WTe2, Se substituting for Te in a sheet, 4.17% Se | r2SCAN | electron affinity: 3.75 eV
Y2PTe (Cmcm) | MS-PBEl | density of states within about 0.4 eV of the Fermi level: 0.380 states/eV per atom
KCr$_5$Se$_8$ (C2/m, No. 12), neutral Cr vacancy defect (VCr) (site 2 of 3), supercell of 28 atoms | M06-SX (remark: doubtful: a reported test of magnetic order or of stability may not show what is said of it) | largest spin moment on one atom: 3.393 μB
CaIrPtSi$_2$ (Cmme, No. 67), Ag-on-Ir substitution (AgIr), 1/6 substitution | HSE06 (remark: doubtful) | substitution energy: 2.53 eV
hexagonal Mn$_3$Ge (P6$_3$/mmc, No. 194) | r2SCAN | density of states within about 0.4 eV of the Fermi level: 0.695 states/eV per atom | spin polarisation near the Fermi level: -28.31 % | largest spin moment on one atom: 3.547 μB; vs experiment: ordered moment = 2.2 μB (hexagonal, breathing kagome, for Mn, 10 K, polarized neutron diffraction)
ScCu2Si (Cmcm), (001) surface, 6.3 Å film | r2SCAN+D3(BJ)-ATM | work function: 3.89 eV
ordered GaTe$_{0.5}$S$_{0.5}$ (P$\bar{3}$m1, No. 164) | HSE06+D3 | mean electron mass: 0.21 m_e
TiTaGe (P31m), neutral Ge vacancy (9-fold site), 27-atom cell, from the pure elements | r2SCAN+SOC (remark: doubtful: it includes the strain energy of another functional's geometry) | defect formation energy: 3.02 eV
TmFe4Si2 (P42/mnm) | HSE06 | net moment: 1.72 μB/atom
Cd$_2$HgO$_3$ (R$\bar{3}$m, No. 166), Bi-on-Cd substitution (BiCd), 1/8 substitution | r2SCAN (remark: doubtful) | substitution energy: 0.86 eV
Rb3MnH5 (I4/mcm) | optB88-vdW (remark: not the ground state) | calculated widest gap near the Fermi level: 1.660 eV | calculated gap between filled and empty levels: 1.660 eV
ordered CdTe$_{0.5}$Se$_{0.5}$ (P3m1, No. 156) | Stillinger-Weber (force field) | volume: 30.7 Å³/atom
KBiO$_2$ (C2/c, No. 15), (100) face, 15.9 Å thin film | PBEsol | ionization energy: 5.29 eV
Nb3Mo3AgAl (R3) | HSE06 | elastic constant C33: 289.5 GPa | elastic constant C44: 92.79 GPa | Poisson's ratio (Hill average): 0.337
Ba$_2$Sc$_2$Au$_2$Te$_3$Se$_3$ (Pm, No. 6) | PBEsol | volume: 27.6 Å³/atom
copper(I) tetracyanoborate (P$\bar{4}$3m, No. 215), Bi-on-Cu substitution (BiCu), 1/4 substitution | HSE06 | calculated widest gap near the Fermi level: 2.038 eV | calculated gap between filled and empty levels: 1.942 eV
Cs2AgNbS4 (Fddd), (010) surface, 17.6 Å film | r2SCAN | electron affinity: 2.96 eV
MgIr$_2$O$_6$ (P4$_2$/mnm, No. 136) | MACE-MPA-0 (machine-learned potential) | shear modulus (Hill average): 65.61 GPa | Young's modulus (Hill average): 176.1 GPa | elastic constant C11: 210.6 GPa | elastic constant C12: 174.2 GPa | elastic constant C13: 142.3 GPa | elastic constant C33: 365.1 GPa
CaRu$_2$Zn$_2$B (P4/mmm, No. 123), Cu-on-Ru substitution (CuRu), 1/8 substitution | r2SCAN+rVV10 | density of states within about 0.4 eV of the Fermi level: 0.478 states/eV per atom
ordered W$_{0.5}$Mo$_{0.5}$Te$_2$ (Pmn2$_1$, No. 31), atomically thin sheet, 2 monolayers | optB88-vdW | density of states within about 0.2 eV of the Fermi level: 0.190 states/eV per atom
Ca$_2$H$_3$Br (P$\bar{3}$m1, No. 164), (11$\bar{2}$0) face, 11.6 Å thin film | BLYP | electron affinity: 0.75 eV
chalcopyrite zinc tin arsenide, Ta-on-Zn substitution (TaZn), 10% Ta doping | SOGGA (remark: doubtful: the moment doesn't fit the electron count, so bands are partly filled on this k-mesh) | net spin moment of the cell: 1.125 μB | largest spin moment on one atom: 0.485 μB
Li3MnPt4Sn4 (P-43m) | PBEsol (remark: not the ground state) | energy of mixing from LiPtSn and MnPtSn in the F-43m structure: 1.055 meV/atom | Poisson's ratio (Hill average): 0.402 | longitudinal speed of sound in a polycrystal: 3.551 km/s | transverse speed of sound in a polycrystal: 1.439 km/s | elastic Debye temperature: 180.9 K
MgCd$_6$ZnSe$_8$ (I$\bar{4}$m2, No. 119), Sb-on-Se substitution (SbSe) (next to 3 Cd and 1 Mg), 1/16 substitution | mBEEF (remark: doubtful) | calculated widest gap near the Fermi level: 0.617 eV